Within DFT-PBE, monoclinic Pt3Ni5Si8 [Pm, no. 6] is found to have a density of states within about 0.4 eV of the Fermi level of 0.307 states/eV per atom.
A neutral As monovacancy in rhombohedral GaAlNAs [R3m, no. 160] (28-site supercell) was studied in DFT-PBEsol, where its density of states within about 0.4 eV of the Fermi level equals 0.137 states/eV per atom.
Within DFT (LDA), trigonal TiMo3Fe8 [P3m1, no. 156] is found to have a lattice constant a of 4.600 Å, a lattice constant c of 7.458 Å, a density of 9.507 g/cm³, a mean distance to the nearest neighbour of 2.386 Å and a mean distance from Mo to its 16 nearest neighbours of 2.717 Å.
Within DFT-PBE, monoclinic InGa2AlP4 [Cm, no. 8] is found to have a formation energy of -0.41 eV/atom.
The (11-20) surface plane of trigonal MnSiSb2 [P3m1, no. 156] (5.9 Å thin film) was studied in vdW-DF2, where its largest spin moment on one atom equals 2.772 μB.
Cl replacing Se (site 1 of 4) in orthorhombic W2MoReSe8 [Pmm2, no. 25] (site fraction 1/16) was studied in r2SCAN+D3(BJ), where its density of states within about 0.4 eV of the Fermi level equals 0.361 states/eV per atom.
A neutral In monovacancy (site 1 of 7) in monoclinic In7AlAs6Sb2 [Pm, no. 6] (32-site supercell) was studied in DFT-r2SCAN, where its mean outward shift of the defect site's first shell of neighbours equals -0.248 Å and its largest shift of a host atom equals 0.391 Å.
C replacing N (site 2 of 4) in trigonal Ga5AlN4As2 [P3m1, no. 156] (site fraction 1/12) was studied in MACE-MPA-0+D3(BJ) (machine-learned potential), where its substitution energy equals 1.63 eV.
Within DFT-PBEsol, a neutral Ga-on-Cu antisite in Cu2GaAlO4 [P-3m1] (32-atom cell) is found to have a mean outward shift of the defect site's first shell of neighbours of 0.109 Å and a largest shift of a host atom of 0.117 Å.
Within MS2, Sb replacing Te in rhombohedral PtTe [R-3m, no. 166] (+1% biaxial strain in the (0001) plane, 1/14 doping) (remark: doubtful: it includes the strain energy of another functional's geometry) is found to have a substitution energy of 0.19 eV.
Within vdW-DF, a neutral S antisite on the W site in rhombohedral NbWS4 [R3m, no. 160] (24-site supercell) is found to have a density of states within about 0.4 eV of the Fermi level of 0.527 states/eV per atom.
Within DFT-PBEsol, the (0001) surface plane of hexagonal tantalum digermanide [P6_222, no. 180] (17.9 Å thin film) is found to have a density of states within about 0.2 eV of the Fermi level of 0.576 states/eV per atom.
The (11-20) surface of MgZrSb2 [R-3m] (8.1 Å film) was studied in DFT-PBE, where its work function equals 4.23 eV.
The (11-20) surface plane of rhombohedral InScO3 [R3c, no. 161] (5.5 Å thin film) was studied in MACE-MPA-0 (machine-learned potential), where its surface energy equals 1.27 J/m2.
monoclinic Na3AgSb4Se7S [Cm, no. 8] was studied in DFT-PBEsol, where its density equals 5.332 g/cm³, its mean distance to the nearest neighbour equals 2.802 Å, its lattice constant a equals 14.09 Å, its lattice constant b equals 8.101 Å, its lattice constant c equals 8.216 Å and its β of the conventional cell equals 124.0 °.
Within DFT-HSE06, defect chalcopyrite CdAl2Te4 [I-4] is found to have a calculated widest gap near the Fermi level of 2.557 eV and a calculated gap between filled and empty levels of 2.557 eV.
wurtzite gallium monoarsenide was studied in PET-OMAD-S (machine-learned potential), where its volume equals 22.7 Å³/atom. In experiments on GaAs (F-43m), the volume is 22.59 Å³/atom (diffraction).
Sb substituting for Te in W2Se3Te [P3m1] (1 in 4) was studied in DFT-PBE (remark: doubtful: the moment doesn't fit the electron count, so bands are partly filled on this k-mesh), where its net spin moment of the cell equals 0.620 μB and its largest spin moment on one atom equals 0.105 μB.
Within PET-OMAD-S (machine-learned potential), the (0001) surface plane of hexagonal Tl3Pb [P6_3/mmc, no. 194] (11.2 Å thin film) is found to have a surface energy of 0.33 J/m2.
A film with its surfaces parallel to the (10-10) planes of AlCu (thickness ≈ 7 Å, indexed as {211} in the underlying cubic cell, Ru substituted for the outermost Cu) was studied in DFT-PBEsol, where its density of states within about 0.2 eV of the Fermi level equals 0.442 states/eV per atom.
The (100) surface of HfZrO4 [Cmmm] (3.4 Å film) was studied in DFT-PBEsol, where its mean distance to the nearest neighbour equals 2.044 Å, its distance between the film's outermost nuclei equals 2.561 Å and its shortest distance between two atoms equals 2.029 Å.
Within DFT-PBEsol, the (110) surface plane of cubic CsKSe [F-43m, no. 216] (5.7 Å thin film) is found to have an electron affinity of 1.39 eV.
monoclinic InGaSe2 [C2/m, no. 12] was studied in PET-OMat-S+D3(BJ) (machine-learned potential), where its formation energy equals -0.48 eV/atom.
The (11-20) surface of wurtzite InP [P63mc] (6.3 Å film) was studied in DFT-r2SCAN, where its calculated band gap equals 1.56 eV. In experiments on InP (P63mc), the band gap is 1.42 eV (nanostructure, 300 K, photoluminescence).